At the PET-OMAD-S (machine-learned potential) level, LaCuS2 (P3m1) (at 3 GPa) shows an average volume per atom of 20.7 A^3/atom. Experiment gives LaCuS2 (P21/c) at ambient pressure a volume of 20.86 Å³/atom (diffraction).
According to PBEsol, TaNbRu4Ir2 (I4/mmm) (remark: without LO-TO splitting) has a highest-frequency Γ mode without LO–TO splitting of 241 cm^-1.
According to HSE06, Sc2HfCu (P4/mmm) (+0.5% strain applied along the [001] axis) (remark: without LO-TO splitting) has a highest-frequency Γ mode without LO–TO splitting of 180 cm^-1.
According to vdW-DF3-opt1, Cs2NaTaSe4 (I-42m) has a harmonic mean of the directional hole effective masses of 1.135 mₑ, a shear modulus (VRH average) of 6.70 GPa, an aggregate Young's modulus Y (VRH) of 17.94 GPa, a second-order elastic constant C11 of 42.64 GPa and a second-order elastic constant C12 of 7.21 GPa.
At the HSE06 level, Ru3Pt (Pm-3m) (lattice fixed to that of Fe3Pt) shows a lowest optical-branch frequency at the BZ center (negative for an imaginary mode) of 143.6 cm^-1.
According to r²SCAN, La2Pb2S3OCl2 (Pm) has an average volume per atom of 30.5 A^3/atom.
According to RPA@r2SCAN, Al3BN2As2 (P3m1) has a ΔHf of -0.61 eV atom⁻¹.
At the PBEsol level, Pb4SnSTe4 (R-3m) ((10-10) in-plane biaxial strain of +2%, no out-of-plane cell relaxation) shows a calculated min. direct gap of 0.431 eV.